Q: What does PBE give for rutile titanium dioxide?
A: The volume is 11 Å³ per atom.
Experimentally, it has a volume of 10.40 Å³/atom (diffraction).

Task: estimate the PET-OMat-S (machine-learned potential) result for orthorhombic intermetallic TiTaW2Co12 (Amm2, no. 38).
Answer: bulk modulus 224 GPa

Q: What does optB88-vdW give for a free-standing 2D crystal of WSeTe (remark: without LO-TO splitting)?
A: The top optical phonon is 269 cm⁻¹.

Task: estimate the PBE result for rhombohedral intermetallic AlCu (R-3m, no. 166) (biaxially strained by -0.5% in the (10-10) plane).
Answer: volume 14 Å³ per atom
In experiments on unstrained AlCu (C2/m), the volume is 14.03 Å³/atom (diffraction).

Task: estimate the GW (G₀W₀@LDA) result for tetragonal ordered Hf0.5Zr0.5O2 (P-4m2, no. 115) (biaxially strained by +0.5% in the (001) plane).
Answer: theoretical smallest direct gap 6.128 eV

Q: What does PBEsol give for hexagonal titanium molybdenum nitride TiMoN2 (P6_3/mmc, no. 194) (biaxially strained by -1% in the (0001) plane)?
A: The density of states within about 0.2 eV of the Fermi level is 0.359 states/eV per atom.

Q: What does PBEsol give for monoclinic cobalt nickel silicide Co3Ni2Si10 (C2/m, no. 12) (ε_[010] = +3%, uniaxial)?
A: The density of states within about 0.4 eV of the Fermi level is 0.234 states/eV per atom.

Q: What does MACE-MPA-0+D3(BJ) (machine-learned potential) give for trigonal H2Sb2TiO6 (P-3m1, no. 164) (remark: without LO-TO splitting)?
A: The top optical phonon is 1837 cm⁻¹.

Task: estimate the PBE result for hexagonal Co2CO (P-6m2, no. 187) (cell parameters taken from Cr2CO).
Answer: net moment 0.5 μB per atom

Q: What does GFN1-xTB (tight binding) give for tetragonal lead tin telluride Pb3SnTe4 (P4/mmm, no. 123) (biaxially strained by -2.4% in the (001) plane)?
A: The energy relative to the unstrained cell is 33.78 meV/atom and the mean in-plane stress, positive in tension is -8.165 GPa.

Q: What does PBE+U give for a free-standing 2D crystal of CrOBr (chromium oxybromide) (strained -1.5% along both in-plane axes)?
A: The electron affinity is 5.0 eV.

Q: What does PBE give for trigonal Pb3C2Ge (P3m1, no. 156) (ε_[0001] = +3%, uniaxial)?
A: The density of states within about 0.2 eV of the Fermi level is 0.280 states/eV per atom, the energy relative to the unstrained cell is 4.800 meV/atom and the uniaxial stress, positive in tension is 1.820 GPa.